[r²SCAN with spin–orbit coupling] C11H14N2O6S (#4): r2SCAN band gap with spin-orbit coupling = 3.92 eV
[r²SCAN with spin–orbit coupling] BiAuO2 (P63/mmc): r2SCAN band gap with spin-orbit coupling = 0.31 eV
[r²SCAN with spin–orbit coupling] Ca2SiS4 (#4): r2SCAN band gap with spin-orbit coupling = 3.28 eV
[r²SCAN with spin–orbit coupling] TlBi2O4Br (P4/mmm): r2SCAN band gap with spin-orbit coupling = 1.59 eV
[r²SCAN with spin–orbit coupling] Th(SeO3)(SeO4) (#14): r2SCAN band gap with spin-orbit coupling = 4.79 eV
[r²SCAN with spin–orbit coupling] RbK2SeF (P4/mmm): r2SCAN band gap with spin-orbit coupling = 2.68 eV
[r²SCAN with spin–orbit coupling] KAlF4 (#123): r2SCAN band gap with spin-orbit coupling = 7.92 eV
[r²SCAN with spin–orbit coupling] Na2SrThCl8 (#10): r2SCAN band gap with spin-orbit coupling = 3.98 eV
[r²SCAN with spin–orbit coupling] PbPdF4 (#140): r2SCAN band gap with spin-orbit coupling = 1.26 eV
[r²SCAN with spin–orbit coupling] Ca3La4O9 (#146): r2SCAN band gap with spin-orbit coupling = 3.82 eV
[r²SCAN with spin–orbit coupling] strontium sulfoapatite (Sr10(PO4)6S): r2SCAN band gap with spin-orbit coupling = 3.88 eV
[r²SCAN with spin–orbit coupling] AsPoBr (P3m1): r2SCAN band gap with spin-orbit coupling = 0.00 eV
[r²SCAN with spin–orbit coupling] BaPbOsO6 (#149): r2SCAN band gap with spin-orbit coupling = 0.61 eV
[r²SCAN with spin–orbit coupling] YScWO6 (#163): r2SCAN band gap with spin-orbit coupling = 3.65 eV
[r²SCAN with spin–orbit coupling] Ca3Al2O6 (#139): r2SCAN band gap with spin-orbit coupling = 3.21 eV
[r²SCAN with spin–orbit coupling] La2AgCuO2S2 (P-4m2): r2SCAN band gap with spin-orbit coupling = 1.86 eV
[r²SCAN with spin–orbit coupling] CsAgSe4 (#19): r2SCAN band gap with spin-orbit coupling = 1.47 eV; vs expt.: band gap = 1.63 eV (optical diffuse reflectance)
[r²SCAN with spin–orbit coupling] K2CaCdSb2 (#115): r2SCAN band gap with spin-orbit coupling = 1.01 eV
[r²SCAN with spin–orbit coupling] KCoC4O4 (#15): r2SCAN band gap with spin-orbit coupling = 4.07 eV
[r²SCAN with spin–orbit coupling] C11H21AlO6 (#2): r2SCAN band gap with spin-orbit coupling = 4.00 eV
[r²SCAN with spin–orbit coupling] alpha-YSF: r2SCAN band gap with spin-orbit coupling = 1.73 eV
[r²SCAN with spin–orbit coupling] RaAc2PtO5 (#127): r2SCAN band gap with spin-orbit coupling = 2.63 eV
[r²SCAN with spin–orbit coupling] Tl3Y(PO4)2 (#164): r2SCAN band gap with spin-orbit coupling = 3.71 eV
[r²SCAN with spin–orbit coupling] KNa2SbSe4 (#121): r2SCAN band gap with spin-orbit coupling = 1.75 eV
[r²SCAN with spin–orbit coupling] As2S5 (#43): r2SCAN band gap with spin-orbit coupling = 2.31 eV; vs expt.: As2S5 (amorphous): optical gap = 2.2 eV (optical absorption edge)
[r²SCAN with spin–orbit coupling] SrNiTeO6 (#149): r2SCAN band gap with spin-orbit coupling = 1.66 eV
[r²SCAN with spin–orbit coupling] BaWN3 (#5): r2SCAN band gap with spin-orbit coupling = 1.08 eV
[r²SCAN with spin–orbit coupling] Rb2K2CdAs2 (#166): r2SCAN band gap with spin-orbit coupling = 0.93 eV
[r²SCAN with spin–orbit coupling] Tl2GeBr2F2 (#139): r2SCAN band gap with spin-orbit coupling = 2.50 eV
[r²SCAN with spin–orbit coupling] C7H3Br2NO (#2): r2SCAN band gap with spin-orbit coupling = 3.52 eV
[r²SCAN with spin–orbit coupling] Ba2NAt (#166): r2SCAN band gap with spin-orbit coupling = 1.35 eV
[r²SCAN with spin–orbit coupling] Tl2CaCdF6 (P4/mmm): r2SCAN band gap with spin-orbit coupling = 4.19 eV